Crystal, Space group, System, Functional, Result, measured
CsRb3Pb4Br12, "Pm, #6", -, DFT-r2SCAN, average ε∞ 3.679; orientationally averaged refractive index in the long-wavelength limit 1.918, -
TiCrNiAl, "F-43m, #216", "uniaxially strained by +2.4% along [001], zero transverse strain", AM05, DOS within ~0.2 eV of EF 1.529 states/eV per atom; mean Fermi velocity ⟨vF⟩ 1.238 10⁵ m/s; spin polarization near EF -74.18 %; largest local spin magnetic moment μ_spin 1.081 Bohr magnetons; energy relative to the unstrained structure 4.321 meV per atom; uniaxial stress (tension positive) 4.400 GPa, -
TaTi2W3, P4/mmm, -, TPSS, V/N 16.2 Å³ per atom, -
MgZn5S3Te3, P3m1, -, DFT-r2SCAN, lowest optical phonon frequency at Γ (imaginary shown as negative) 29.06 cm⁻¹; average κL at 300 K 6.226 W/(m K); basal-plane (⊥ c) lattice thermal conductivity at T = 300 K 7.085 W/(m K); orientation-averaged phonon thermal conductivity at 300 K for isotopically pure material 6.425 W/(m K), -
WZ InP, -, -3% (10-10) biaxial strain, GFN1-xTB (tight binding), V/N 25.9 Å³ per atom, unstrained InP (F-43m): volume 25.27 Å³/atom (diffraction)
ZrTiSb, "P4/nmm, #129", -, r2SCAN+D3(BJ)-ATM, theoretical VBM–CBM gap 0.00 eV, -
CdZnSn2As4, "I-4, #82", at 3 gigapascals, DFT-r2SCAN, volumetric strain -4.496 %, -
Au4CuSi, "P4/mmm, #123", -, r2SCAN+SOC, formation enthalpy 0.05 eV atom⁻¹, -